| Formula | Space group | measured | Method | Remark | Volume [Å³ per atom] |
|---|---|---|---|---|---|
| W2Ta | P63/mmc | - | r2SCAN+SOC | - | 17 |
| InNiCu2 | P4/nmm | - | HSE06 | - | 14 |
| VHf4C5 | I4/mmm | - | PBEsol | - | 12 |
| Zn2Ta3N | P4132 | - | r2SCAN+rVV10 | - | 14 |
| Al4U | Imma | - | SevenNet-l3i5 (machine-learned potential) | not the ground state | 19 |
| Al2In3BAs6 | Cm | - | r²SCAN | - | 24 |
| Sc2SnN | P63/mmc | - | r²SCAN | - | 17 |
| BeHgMgS3 | P3m1 | - | r²SCAN | - | 21 |
| VSe5 | Cmcm | - | rVV10 | - | 25 |
| ordered CuIn0.5Al0.5SSe | C2 | - | HSE06 | - | 22 |
| α-Cr | - | volume = 11.99 Å³/atom (diffraction) | r²SCAN | - | 11 |
| GaAlIn4As4Sb2 | C2/m | - | PBEsol | - | 23 |
| Mo2C | I4/mcm | - | r2SCAN+rVV10 | - | 12 |
| ordered Cd0.8Mg0.2S0.6Te0.2Se0.2 | Cm | - | SevenNet-0 (machine-learned potential) | - | 28 |
| Li2RbF3 | I4/mmm | - | PBEsol | - | 12 |
| Fe8N | I4/mmm | - | MEAM (force field) | - | 11 |
| Au3Ag2MgCa | C2 | - | r²SCAN | - | 20 |
| Cu3CaSiGe3O12 | R-3 | - | B3LYP | - | 9 |
| NbCuTe2 | P21/m | - | PBEsol | - | 22 |
| Fe10CoPd | C2/m | - | HSE12s | - | 14 |
| IrVNbTi | F-43m | - | PBEsol | - | 15 |
| PtCs2I2Br2 | Pmm2 | - | PET-OMat-S (machine-learned potential) | - | 49 |
| Nb3ZrC2N2 | P4/mmm | - | PBEsol | - | 11 |
| Rh2IrS8 | P-1 | - | PET-MAD-S 1.6 (machine-learned potential) | - | 17 |
| ordered Sn0.75Ge0.25O | P1 | - | r2SCAN+rVV10 | - | 18 |
| Ni2CoRu | P-6m2 | - | PBEsol | - | 11 |
| Zn2CuAg | I-4m2 | - | r²SCAN | - | 14 |
| Al4NiRh3 | P4/mmm | - | PBEsol | - | 13 |
| Sn2NiAuPd | P3m1 | - | PBEsol | - | 18 |
| HgAg2O4 | I41/a | - | PBEsol | - | 13 |
| Ga2Pt2Ca | I4/mmm | - | r2SCAN+rVV10 | - | 19 |
| CaNbO3 | R3c | - | r2SCAN+D3(BJ)-ATM | - | 12 |